First-principles data

monoclinic Cs3CeSc2S6 [C2/m]; r2SCAN+rVV10 shifted to the HSE06 gap; calculated onset above band gap 0.08 eV; onset of direct absorption at 10 per μm 5.05 eV; direct absorption at 589 nm 0.00 per μm; efficiency of an ideal solar cell 0.5 μm thick by direct absorption 7.9 %
tetragonal Ta4WMn5 [P4/mmm]; r²SCAN; interband ε2 (0.5 eV) 19; interband ε2 (0.75 eV) 12; interband ε2 (1 eV) 17; interband ε2 (1.25 eV) 23; interband ε2 (1.5 eV) 28; interband ε2 (2 eV) 38
orthorhombic TiFe4Ga3 [Pmmm]; r²SCAN; unscreened plasma energy of free electrons 4.28 eV; least unscreened plasma energy over polarisations 3.28 eV; lowest plasmon 16.82 eV; plasmonic quality −ε1/ε2 at 633 nm 0.25; sunlight absorbed by an opaque piece 39 %; daylight through a 10 nm film 25 %
monoclinic K2SrHgF8 [P2/m]; r²SCAN; energy of formation -2.49 eV/atom
rhombohedral Sc4Rh2Pt [R-3m]; r²SCAN; plasma frequency 4.05 eV; rms Fermi velocity 4.82 ×10⁵ m/s; resistivity times mean free path 14.9 ×10⁻¹⁶ Ω m²; lowest plasma frequency 4.05 eV; highest plasma frequency 4.06 eV; resistivity times mean free path along best axis 14.6 ×10⁻¹⁶ Ω m²
Mg4IrAu2 [R-3m]; r²SCAN; electrons per atom (filled shells, Ir 5d) 8.8; band centre from the Fermi level (filled shells, Ir 5d) -1.93 eV; electrons per atom (filled shells, Au 5d) 9.8; band centre from the Fermi level (filled shells, Au 5d) -5.08 eV
triclinic Y2CuGe4O12 [P-1]; r²SCAN; elastic constant (C11) 133 GPa; elastic constant (C12) 75.1 GPa; elastic constant (C13) 85.0 GPa; elastic constant (C22) 174 GPa; elastic constant (C23) 84.4 GPa; elastic constant (C33) 196 GPa
monoclinic Pd6CuAg2 [C2/m]; r²SCAN; resistivity times mean free path along worst axis 16.7 ×10⁻¹⁶ Ω m²
monoclinic Fe4(PO4)3 [Cc]; r2SCAN+U; net moment 0.00 μB/atom
monoclinic Sr2CeBiO6 [P2_1/c]; r²SCAN; interband ε2 (3 eV) 0.93; interband ε2 (5 eV) 4.6
tetragonal La2Fe2GeSi [P4mm]; r²SCAN; elastic constant (C11) 123 GPa; elastic constant (C12) 35.5 GPa; elastic constant (C13) 49.8 GPa; elastic constant (C33) 84.6 GPa; elastic constant (C44) 21.5 GPa; elastic constant (C66) 57.8 GPa
tetragonal TiV2Sn [P4_2/mmc]; r²SCAN; reflectance (450 nm) 50 %; reflectance (550 nm) 54 %; reflectance (633 nm) 54 %; reflectance (650 nm) 53 %
orthorhombic V5Ir [Cmmm]; r²SCAN; states at the Fermi level per eV per atom of its element (V 3d) 0.66; states at the Fermi level per eV per atom of its element (Ir 5d) 0.20
orthorhombic Mn3O2F4 [Pmn2_1]; HSE; calculated band gap 1.25 eV
rhombohedral Zn6GaAl12 [R-3]; r²SCAN (remark: metallic, and in good metals electrons carry most of the heat); bulk over shear modulus 2.73; longitudinal sound speed 5.48 km/s; transverse sound speed 2.72 km/s; mean sound speed 3.05 km/s; Debye temperature 363 K; minimum lattice thermal conductivity 0.97 W/(m K)
tetragonal HfTiRh [P4/mmm]; r²SCAN; states at Fermi level with spin-orbit coupling 0.60 per eV per atom; cohesive energy with spin-orbit coupling 5.94 eV/atom
CaC2O4 [C2/m]; r2SCAN shifted to the HSE06 gap; refractive index at 589 nm (along b) 1.44; refractive index at 589 nm (at 3° from c) 1.53; refractive index at 589 nm (nearly perpendicular to the bc plane) 1.62
Cs2Pt(CN)4 [Imma]; HSE; calculated band gap 3.99 eV
rhombohedral Ga3O3(AsO4) [R3m]; r²SCAN; bulk over shear modulus 2.42; longitudinal sound speed 6.93 km/s; transverse sound speed 3.58 km/s; mean sound speed 4.00 km/s; Debye temperature 527 K; minimum lattice thermal conductivity 1.5 W/(m K)
tetragonal VAlAsO [P4/nmm]; r²SCAN; volume 13.6 Å³/atom
monoclinic HfZr2S6 [C2/m]; r2SCAN+rVV10; volume 22.7 Å³/atom
tetragonal La2ScZn3Ga4 [P-4m2]; r²SCAN; absorption of a small sphere in water (400 to 700 nm) 14 μm²/μm³; absorption of a small sphere in water (700 to 1350 nm) 4.3 μm²/μm³
cubic ZrTi3N4 [Pm-3m]; r²SCAN; elastic constant (C11) 586 GPa; elastic constant (C12) 130 GPa; elastic constant (C44) 158 GPa
2H-WSe2 [P6_3/mmc]; GW (G₀W₀@r2SCAN); calculated least direct gap 1.93 eV; quasiparticle weight at valence top 0.76; quasiparticle weight at conduction bottom 0.77; calculated band gap with spin-orbit coupling 1.39 eV; calculated least direct gap with spin-orbit coupling 1.71 eV; vs observed: smallest direct gap 1.62 eV (spectroscopic ellipsometry), band gap 1.2 eV (n-type)
orthorhombic ZrSe2Cl12 [Fdd2]; r2SCAN+rVV10; shear modulus 8.0 GPa; Young's modulus 20.1 GPa; Poisson ratio 0.25; density 2.83 g/cm³; hydrostatic bulk modulus 13.4 GPa; universal anisotropy index 0.54
tetragonal CrPt9Sb2 [P4/mmm]; r²SCAN; states at the Fermi level 0.49 per eV per atom
AgCu3F7 [C2/m]; r2SCAN+U; mean Bader charge (Ag) 0.82 e; mean Bader charge (Cu) 1.44 e; mean Bader charge (F) -0.73 e
triclinic C18H34CoN4O14 [P-1]; r2SCAN+rVV10; volume 8.7 Å³/atom
triclinic C14H8N2O6U [P-1]; r2SCAN+rVV10 shifted to the HSE06 gap; calculated onset above band gap 0.14 eV; onset of direct absorption at 10 per μm 3.33 eV; direct absorption at 589 nm 0.00 per μm; efficiency of an ideal solar cell 0.5 μm thick by direct absorption 5.3 %
trigonal CsKPdCl6 [P312]; r2SCAN+rVV10; energy of formation -1.36 eV/atom
hexagonal CsEuO2 [P6_3/mmc], Mössbauer hyperfine parameters of 151Eu; r²SCAN; isomer shift against EuF3 (Eu) 0.9 mm/s
Y12Cu5Al [Immm]; r²SCAN; permittivity at 633 nm (ε1) -6.7; permittivity at 633 nm (ε2) 16